Calculated properties

Pb<sub>6</sub>SiO<sub>8</sub> (space group F-43m) was studied in HSE06 hybrid DFT, where its formation energy equals -1.49 eV per atom.
MoNb<sub>2</sub>S<sub>6</sub> (space group R-3) was studied in HSE06 hybrid DFT (remark: doubtful: it includes the strain energy of another functional's geometry), where its formation energy equals -0.91 eV per atom.
Within vdW-DF2, ordered IrAsTe<sub>0.5</sub>Se<sub>0.5</sub> (space group P2<sub>1</sub>) is found to have a formation energy of -0.32 eV per atom.
Within DFT-LDA, ordered Sn<sub>0.625</sub>Si<sub>0.375</sub> (space group Cm) is found to have a formation energy of 0.13 eV per atom.
CaGaAlSe4 (space group Cmcm) was studied in DFT-LDA, where its formation energy equals -1.03 eV per atom.
In2Ga2AlP5 (space group I-4m2) was studied in r2SCAN meta-GGA, where its formation energy equals -0.48 eV per atom.
Within vdW-DF-cx, MgAl<sub>2</sub>Si<sub>2</sub> (space group P-3m1) (remark: doubtful: it includes the strain energy of another functional's geometry) is found to have a formation energy of -0.02 eV per atom.
BaZn<sub>2</sub>AlSn (space group I4mm) was studied in optPBE-vdW, where its formation energy equals -0.38 eV per atom.
Within PET-OMat-S (machine-learned potential), NbMo<sub>7</sub> (space group I4/mmm) is found to have a formation energy of -0.04 eV per atom.
TiWRu<sub>4</sub>Al<sub>2</sub> (space group P4/mmm) was studied in AM05, where its formation energy equals -0.63 eV per atom.
ZrGaGe<sub>2</sub> (space group I4/mmm) was studied in DFT (PBEsol), where its formation energy equals -0.38 eV per atom.
L12 Pt<sub>3</sub>Mg was studied in HSE06 hybrid DFT, where its formation energy equals -0.68 eV per atom. Measurements on it find a formation enthalpy of -178 kJ/mol (powder, 298 K, solution calorimetry in tin).